{"formula": "Nb3Co3Ge2Si", "sg": "P-62m", "xc": "DFT (PBE)", "DOS near EF (about ±0.2 eV) [states/eV per atom]": 0.690, "electron spin polarization in an energy window around EF [%]": 11.15, "largest local spin magnetic moment μ_spin [μ_B]": 0.489}
{"formula": "ordered Hg0.5Zn0.5S", "sg": "R3m", "xc": "PET-OMAD-S (machine-learned potential)", "volume per atom [Å^3/atom]": 22}
{"formula": "TaWMo2N4", "sg": "P3m1", "xc": "PW91", "theoretical energy band gap [eV]": 0.0}
{"formula": "Re2VS4Se2", "case": "nanosheet", "xc": "RPBE", "heat of formation [eV atom⁻¹]": -0.5}
{"formula": "rock-salt ScN", "sg": "Fm-3m", "case": "+4.5% (001) biaxial strain, out-of-plane dimension fixed", "xc": "DFT (PBE)", "lowest zone-center optical phonon frequency (negative if imaginary) [cm⁻¹]": 135.6}
{"formula": "beta-Si3N4", "case": "at 4 GPa", "experimental value": "Si3N4 (beta, P63/m) at ambient pressure: highest zone-centre phonon 1045 cm⁻¹ (ceramic, 300 K, micro-Raman)", "xc": "non-SCC DFTB (tight binding)", "remark": "without LO-TO splitting", "ω_max(Γ) [cm⁻¹]": 1185}
{"formula": "CoFe", "sg": "P-3m1", "experimental value": "CoFe (phase not stated): saturation moment per atom 2.4 μB (293 K)", "xc": "PW91", "remark": "doubtful", "magnetic moment [μB per atom]": 0.0}
{"formula": "ordered SnSe0.5Te1.5", "sg": "P3m1", "xc": "DFT (PBE)", "remark": "doubtful", "DOS near EF (about ±0.4 eV) [states/eV per atom]": 0.569}
{"formula": "ordered AlP0.875As0.125", "sg": "R3", "case": "constrained to the Ga8P7As lattice", "xc": "DFT (PBEsol)", "reciprocal of the direction-averaged inverse hole effective mass [m₀]": 0.301}
{"formula": "LaYGa2O6", "sg": "R32", "xc": "PBE0@PBE", "theoretical energy band gap [eV]": 6.3}
{"formula": "MoW2Te6", "case": "nanosheet", "xc": "PET-OMAD-S (machine-learned potential)", "remark": "without LO-TO splitting", "ω_max(Γ) [cm⁻¹]": 283}
{"formula": "BaPbHf2O6", "sg": "P4/mmm", "case": "-3% biaxial strain in the (001) plane", "xc": "PBE0@PBE", "theoretical Eg (direct) [eV]": 5.449}
{"formula": "CdTiPAs", "sg": "R3m", "case": "+2% isotropic strain within the (0001) plane", "xc": "GW (G0W0 from PBE)", "theoretical energy band gap [eV]": 1.4}
{"formula": "GaInO3", "sg": "C2/m", "experimental value": "band gap 3.3 eV (β-Ga2O3 type, approximate)", "xc": "DFT (PBEsol)", "theoretical energy band gap [eV]": 1.4}
{"formula": "GeSi5C5Sn", "sg": "Cm", "xc": "MACE-MPA-0 (machine-learned potential)", "remark": "without LO-TO splitting", "ω_max(Γ) [cm⁻¹]": 703}
{"formula": "ZrGeO4", "sg": "P4/nbm", "experimental value": "ZrGeO4 (I41/a): bulk modulus 238 GPa", "xc": "rigid-ion Morse (force field)", "bulk modulus K [GPa]": 262}
{"formula": "layered LiCoO2", "sg": "R-3m", "case": "under uniaxial strain of +0.5% in the [0001] direction", "xc": "PET-OMAD-S (machine-learned potential)", "lowest zone-center optical phonon frequency (negative if imaginary) [cm⁻¹]": 241.0}
{"formula": "TaSiC2", "sg": "P63mc", "xc": "PET-OMAD-S (machine-learned potential)", "bulk modulus K [GPa]": 204}
{"formula": "HfPtS2Se2", "sg": "P2/m", "xc": "PBE+D3(BJ)", "remark": "without LO-TO splitting", "ω_max(Γ) [cm⁻¹]": 320}
{"formula": "PdFe", "sg": "P-6m2", "experimental value": "Fe0.5Pd0.5 (alloy, Fm-3m): saturation moment per atom 1.604 μB", "xc": "BLYP", "magnetic moment [μB per atom]": 1.6}
{"formula": "SnGe4SeTe4", "sg": "Cm", "xc": "DFT (PBE)", "remark": "doubtful: it includes the strain energy of another functional's geometry", "heat of formation [eV atom⁻¹]": -0.2}
{"formula": "Mg10GaBi", "sg": "C2", "xc": "SevenNet-0 (machine-learned potential)", "lowest zone-center optical phonon frequency (negative if imaginary) [cm⁻¹]": 41.58}
{"formula": "SnBiSbTe4", "case": "sheet, +3% uniaxial strain in its plane, at right angles to a shortest lattice vector, other dimensions held", "xc": "PET-OMat-S (machine-learned potential)", "strain energy [meV atom⁻¹]": 3.837, "uniaxial stress (tension positive) [N/m]": 1.688}
{"formula": "ordered PbS0.8Se0.2", "sg": "Immm", "xc": "DFT-LDA", "volume per atom [Å^3/atom]": 25}